Zn3P2 [Ia-3]
functional: HSE06@PBE
computed VBM–CBM gap: 1.00 eV
observed: Zn3P2 (P42/nmc): band gap = 1.5 eV (300 K, direct)

indium nitride
functional: r2SCANh
computed VBM–CBM gap: 0.68 eV
observed: band gap = 0.7 eV (wurtzite, 298 K, approximate)

Zr₂Nb₃CN₄ [Immm]
functional: optB88-vdW
computed VBM–CBM gap: 0.00 eV

CdSnO₂, two-dimensional (2D) nanosheet
functional: HSE06@PBE
computed VBM–CBM gap: 2.17 eV

Hf₄ZrC₂N₃ [Imm2], -0.5% biaxial strain parallel to (001)
functional: vdW-DF-cx
computed VBM–CBM gap: 0.00 eV

WGePbO₆ [P2], at 1 GPa
functional: HSE06@PBE
computed VBM–CBM gap: 4.79 eV

ordered Cd₀.₅Zn₀.₅Se [Cm]
functional: LDA
computed VBM–CBM gap: 0.56 eV
observed: Cd0.5Zn0.5Se (alloy, F-43m): band gap = 2.1 eV (experimental value quoted from Adachi's 2009 compilation)

Hf₂ZrTiO₈ [P2], -0.8% [001] uniaxial strain
functional: PBEsol
computed VBM–CBM gap: 2.98 eV

Sr₅Al₉ [R-3m], +2% biaxial strain parallel to (0001)
functional: PBE
computed VBM–CBM gap: 0.00 eV

InCrO₃ [Pna2₁]
functional: LDA
computed VBM–CBM gap: 0.20 eV

ordered Ge₀.₂₅Si₀.₇₅O₂ [C2/m]
functional: HSE06@PBE
computed VBM–CBM gap: 5.54 eV

In₆P₂As₃Sb [P3m1]
functional: rev-vdW-DF2
computed VBM–CBM gap: 0.00 eV

niobium disulfide [P-3m1], at 8 GPa
functional: rVV10
computed VBM–CBM gap: 0.00 eV
observed: NbS2 (P63/mmc) at ambient pressure: band gap = 0 eV (a metal, no gap)

Ga3PAs2 [P3m1], P3m1 order with 33% unlike pairs
functional: LDA
computed VBM–CBM gap: 0.70 eV

Li6CdCl8 [Fm-3m]
functional: PBE
computed VBM–CBM gap: 4.16 eV

zincblende Si₀.₅Ge₀.₅, -1.2% biaxial strain parallel to (110)
functional: GFN1-xTB (tight binding)
computed VBM–CBM gap: 0.18 eV
observed: Si0.5Ge0.5 (alloy, amorphous): optical gap = 1.43 eV (film, hydrogenated a-Si,Ge:H, about 50 at.% Ge, magnetron sputtered, Tauc plot)